triclinic Mn₃TaO₈ [P1] by HSE => E_f -2.03 eV per atom
tetragonal LaInTe [P4/nmm] by GGA-PBEsol => magnetization M 0.00 μB per atom
tetragonal Zr₂TiIr₃Bi₃ [I4̄m2] by r²SCAN => mean atomic volume 21.7 Å^3/atom
rhombohedral CoNi₃P₈ [R3̄], spin-orbit: if heavy by r²SCAN => logarithmic average phonon frequency ω_log in r2SCAN, including any spin-orbit correction 28.6 meV, r2SCAN London penetration depth λL in the clean limit, including any SOC correction 68 nm, ξ_clean (r²SCAN, incl. spin-orbit coupling correction, if any) 188 nm, superconducting gap variation across the Fermi surface (r2SCAN, SOC-corrected where applicable) 33 %, λ × mean-squared phonon energy from r2SCAN (SOC correction included, if any) 587 meV²
rhombohedral RhPS [R3] by r2SCAN+rVV10 => theoretical density 6.11 g/cm3, E_compound − E_competing phases -216 meV per atom, atomization energy per atom 5.03 eV per atom; vs experiment: RhPS (pyrite type): density 6.14 g/cm³ (298 K, X-ray density)
monoclinic GaAlB₂O₆ [C2/c] by r²SCAN => magnetization M 0.00 μB per atom
Mg3Nb2N5 [C2/m] by r2SCAN, with independent particles => extinction coefficient k of the film at 193 nm 1.28, Re(ñ) of the film at 193 nm 2.38
monoclinic BS [C2/m], temperature: 300 by Boltzmann equation in r2SCAN+rVV10 => mean relative phonon linewidth at 300 K (dispersion-corrected r2SCAN) 0.3 %, relative coherence contribution to the lattice thermal conductivity at 300 K (BTE, r2SCAN) 0.11 %
cubic Hf₃ZrN₄ [Pm3̄m] by r²SCAN => spin polarization of the current (negative for minority spin) 0.00 %, ωp,min over all directions 9.03 eV, ħω_p (largest principal component) 9.03 eV, electron mean free path–resistivity product λρ_0 6.8 10⁻¹⁶ Ω m², ρλ figure of merit along the optimum axis 6.8 10⁻¹⁶ Ω m², ρ0λ along the worst transport axis 6.8 10⁻¹⁶ Ω m²
orthorhombic CsAuHfS₃ [Cmcm] by HSEsol => calculated bandgap 1.46 eV
cubic PmPd₇As₂ [Fm3̄m] by r²SCAN => theoretical density 10.36 g/cm3, E_compound − E_competing phases 59 meV per atom, DOS at the Fermi level 0.38 per eV per atom
monoclinic CuTeSeI [P2₁/c], temperature: 600, bands: hse06, carriers: holes, doping: 19 by AMSET without the carriers' screening of phonons (r2SCAN's bands fitted to HSE06's, with spin-orbit coupling) => Seebeck coefficient calculated with AMSET at 600 K and a hole concentration of 10¹⁹ cm⁻³ 551 uV/K, peak thermoelectric power factor (PF) for holes calculated with AMSET at 600 K 10.3 μW/(cm K²), peak thermoelectric power factor (PF) for holes along the most favorable axis calculated with AMSET at 600 K 12.5 μW/(cm K²), AMSET p-type PF_best/PF_worst at 600 K and the optimal doping for the best axis 1.7, maximum p-type thermoelectric figure of merit at 600 K (assumed κL) 0.50
orthorhombic TiMn₂Co₆Si₃ [Immm] by r²SCAN => theoretical density 7.38 g/cm3, E_compound − E_competing phases -1 meV per atom, atomization energy per atom 5.02 eV per atom, DOS at the Fermi level 0.22 per eV per atom
Ca2AgAuTi4O12 [P42/nmc] by Meep, on r2SCAN with the gap of HSE06 => metalens zone efficiency at 633 nm 49 %
monoclinic Lu₂IBr₅ [Cc], temperature: 300 by Boltzmann equation in PET-MAD, on a structure that the potential relaxed and DFT didn't => wave-like tunneling fraction of κL at 300 K from the Boltzmann transport equation with a machine learning potential 13.71 %, relative weight of the four-phonon channel in the scattering of phonons that carry heat, from MLIP-based Boltzmann transport at 300 K 17.1 %, cutoff MFP giving half of the total lattice thermal conductivity at 300 K by the BTE with a machine-learned force field 17.0 nm, phonon thermal conductivity along a at 300 K from the BTE with MLIP force constants 0.42 W m⁻¹ K⁻¹, lattice contribution to the thermal conductivity along b at 300 K (Boltzmann transport, ML interatomic potential) 0.66 W m⁻¹ K⁻¹, c-axis lattice thermal conductivity at 300 K from the Boltzmann transport equation with a machine-learned potential 0.93 W m⁻¹ K⁻¹
monoclinic Ga₃W₂Mo₂Se₁₁ [C2] by r²SCAN => clamped-ion permittivity ε∞ computed with the r2SCAN functional 9.76
Er4Co3B16 [Pmm2], double counting: fixed, bands: r2scan, kelvin: 600, wavelength: 5000 by r2SCAN+DMFT at 600 K with a fixed double counting (remark: 4f levels left out) => PM-phase bandgap Eg in the DMFT calculation of optical spectra 0.0 eV, DMFT reflectance at 5000 nm 82 %, absorption coefficient at a wavelength of 5000 nm from dynamical mean-field theory 23.1 per μm, DMFT optical spectral weight below 0.5 eV relative to band theory 98 %, share of incident solar energy absorbed by a flat surface in DMFT 50 %, T_vis of a 10 nm metal film from DMFT 30 %
tetragonal NdCuSb₂ [P4/nmm], (103) face by r²SCAN => surface energy γ 0.79 J m⁻²
PdCu3Al8 [Pm-3m], spin-orbit: if heavy by r²SCAN => r2SCAN resistivity of a square wire of width 8 nm at 300 K, including any spin-orbit correction 18.6 uOhm cm, electron thermal conductivity ke at T = 300 K 115 W m⁻¹ K⁻¹
Ta2WMo3N2 [P4mm], spin-orbit: if heavy by the bands' velocities (r2SCAN, with PBEsol's spin-orbit correction) => plasma frequency ωp (r²SCAN, with any spin-orbit correction) 4.61 eV
α-LiAlO₂ [R3̄m], temperature: 300, grain: 20 by Boltzmann equation in r2SCAN => lattice thermal conductivity (κxx + κyy + κzz)/3 at 300 K (r2SCAN, BTE) 23.89 W m⁻¹ K⁻¹, smallest principal value of the lattice thermal conductivity tensor at 300 K from the Boltzmann transport equation with r²SCAN 10.86 W m⁻¹ K⁻¹, r2SCAN Boltzmann-transport lattice thermal conductivity anisotropy (highest/lowest direction) at 300 K 2.80, mean relative spectral width of the phonon modes at 300 K from Boltzmann transport theory at the r²SCAN level 1.40 %, relative coherence contribution to the lattice thermal conductivity at 300 K (BTE, r2SCAN) 1.68 %, r²SCAN κl,avg at T = 300 K and grain size d = 20 nm 12.7 W m⁻¹ K⁻¹; vs experiment: LiAlO2 (P41212): thermal conductivity 13.5 W/(m K) (300 K, experimental value quoted from Ortiz et al.)
cubic BaGe₂Te₅ [Fd3̄m] by r2SCAN+rVV10 => calculated bandgap 0.71 eV
Ga3AlAs4 [I-42m] by HSEsol => E_f -0.49 eV per atom
hexagonal Ra₃AlN₃ [P6₃/m] by HSE => calculated minimum direct band gap 0.66 eV, calculated electronic band gap Eg with SOC included 0.51 eV